Within SCAN+rVV10, TiNbAlC (space group P63mc, No. 186) is found to have an atomic volume of 14.0 Å3/atom.
Within LDA, Al5As4Sb (space group R3m, No. 160) is found to have an atomic volume of 23.5 Å3/atom.
HfTi2S6 (space group P-31m, No. 162) (fixed HfNb2S6 cell) was studied in HSE06+D3(BJ), where its calculated direct gap Eg,dir equals 1.470 eV.
PdO2 (space group P-3m1, No. 164) was studied in rVV10 (remark: doubtful: it relaxed to a cell whose proportions differ from the given one's by over 8%), where its average electron effective mass equals 0.69 mₑ.
LuSbCl6 (space group C2) was studied in rVV10, where its average electron effective mass equals 2.86 mₑ.
Within LAK, B2 RuAl (space group Pm-3m) is found to have an atomic volume of 13.6 Å3/atom. Experiment gives RuAl (Pm-3m) a volume of 13.39 Å³/atom (diffraction).
BeCN2 (space group I-4m2) (+2% uniaxial strain along [001]) was studied in r2SCAN (remark: without LO-TO splitting), where its ω_max(Γ) equals 2160 cm⁻¹.
Sr2Ag3In (space group Cm, No. 8) (pressure: 1 GPa) was studied in r2SCAN, where its atomic volume equals 26.0 Å3/atom.
CdCoSnSe4 (space group I-4, No. 82) was studied in MACE-MPA-0 (machine-learned potential) (remark: not the ground state), where its formation energy equals -0.30 eV/atom.
Within PBEsol+SOC, Pb2GeTe2F2 (space group P-4m2, No. 115) (fixed Ba2GeTe2F2 cell) (remark: without LO-TO splitting) is found to have an ω_max(Γ) of 183 cm⁻¹.
Within PBEsol, CsZn4BiAs2 (space group P4/mmm, No. 123) (pressure: 1 GPa) is found to have a density of states N(E) averaged over approximately EF ± 0.2 eV of 0.164 states/eV per atom.
SrMn2P2 (space group P-3m1, No. 164) (fixed CaMn2P2 cell) was studied in PBEsol, where its magnetization M equals 0.63 Bohr magnetons per atom.
WGe5C6 (space group C222) was studied in GFN1-xTB (tight binding), where its density of states N(E) averaged over approximately EF ± 0.4 eV equals 0.365 states/eV per atom, its G_VRH equals 83.04 GPa, its VRH Young's modulus equals 211.2 GPa, its polycrystalline Poisson's ratio ν (Hill average) equals 0.272, its longitudinal wave speed cL in a polycrystal equals 6.317 km s⁻¹ and its polycrystalline shear wave velocity equals 3.536 km s⁻¹.
Ti2W3C5 (space group Amm2, No. 38) was studied in PBEsol (remark: without LO-TO splitting), where its ω_max(Γ) equals 665 cm⁻¹.
MgTiAuPd (space group F-43m, No. 216) was studied in PET-MAD-S 1.6 (machine-learned potential), where its bulk modulus K equals 103 GPa.
Within PBEsol, Mg2YAg3 (space group P4/mmm, No. 123) is found to have a C33 of 104.9 GPa, a C44 of 45.20 GPa, a Drude ħω_p (rms average over x, y and z) of 6.191 eV, a ħω_p,ab of 6.418 eV, an ωp ∥ c of 5.712 eV and an orientation-averaged ρλ product of 10.52 10⁻¹⁶ Ω m².
Within optB86b-vdW, MgCdNb2S7 (space group C2, No. 5) (remark: doubtful: it includes the strain energy of another functional's geometry) is found to have a formation energy of -0.84 eV/atom.
Within HSE06, Pd3In (space group Pm-3m, No. 221) (+1.5% equibiaxial strain in (111)) (remark: doubtful: the k-mesh, or the interpolation on it, may be too coarse) is found to have a density of states N(E) averaged over approximately EF ± 0.2 eV of 0.484 states/eV per atom.
Within HSE06, InGaAlN3 (space group Cm, No. 8) (+0.8% equibiaxial strain in (010)) is found to have a calculated direct gap Eg,dir of 2.308 eV.
ZnS (space group P3m1, No. 156) was studied in HSE06, where its a-axis length equals 3.835 Å, its cell parameter along the c axis equals 25.08 Å, its mass density equals 4.051 g/cm³, its ⟨dNN⟩ equals 2.349 Å, its smallest first-neighbour distance of sulfur equals 2.348 Å and its longest S–X distance (X = first-shell neighbor) equals 2.353 Å. In experiments on ZnS (phase not stated), the density is 4.1 g/cm³.
CaRuO4 (space group I41/a, No. 88) was studied in MACE-MPA-0 (machine-learned potential), where its atomic volume equals 13.6 Å3/atom.
TaNbRh2In (space group Cmcm, No. 63) was studied in HSE06, where its longitudinal wave speed cL in a polycrystal equals 4.695 km s⁻¹, its polycrystalline shear wave velocity equals 2.262 km s⁻¹ and its elastic Debye temperature θD equals 295.5 K.
Within GLLB-SC, NaSnBr3 (space group Cmc21, No. 36) (+0.5% equibiaxial strain in (010)) is found to have a calculated VBM–CBM gap of 3.77 eV.
Sr3SeTe2 (space group P-3m1, No. 164) was studied in PBEsol, where its C13 equals 27.44 GPa, its C33 equals 60.89 GPa, its C44 equals 32.45 GPa, its polycrystalline Poisson's ratio ν (Hill average) equals 0.243, its longitudinal wave speed cL in a polycrystal equals 3.796 km s⁻¹ and its polycrystalline shear wave velocity equals 2.212 km s⁻¹.
Within HSE06, HfSn2O6 (space group P-31m) (+2.4% uniaxial strain along [0001]) is found to have a frequency of the lowest Γ-point optical mode (negative values denote imaginary frequencies) of 109.9 cm⁻¹.
GaAl2BN4 (space group I-42m, No. 121) was studied in PET-MAD-S 1.6 (machine-learned potential), where its bulk modulus K equals 224 GPa.
TiNbGe (space group Ima2) was studied in PBEsol, where its electrical resistivity at 300 K equals 32.8 μΩ-cm.
Within PBE0, RbNaMg2As2 (space group P4mm, No. 99) is found to have an atomic volume of 27.1 Å3/atom.
Within r2SCAN, CrC (space group Cmcm, No. 63) is found to have a density of states N(E) averaged over approximately EF ± 0.2 eV of 0.540 states/eV per atom and a mean Fermi velocity ⟨vF⟩ of 3.876 10⁵ m/s.
CsKRb2Te2 (space group P-3m1, No. 164) was studied in vdW-DF, where its frequency of the lowest Γ-point optical mode (negative values denote imaginary frequencies) equals 41.64 cm⁻¹.
Within LDA, Sc2Au2CuAg (space group I4/mmm) is found to have a density of states N(E) averaged over approximately EF ± 0.4 eV of 0.347 states/eV per atom.
In2S2Se (space group R-3m) was studied in ωB97X, where its calculated VBM–CBM gap equals 5.21 eV.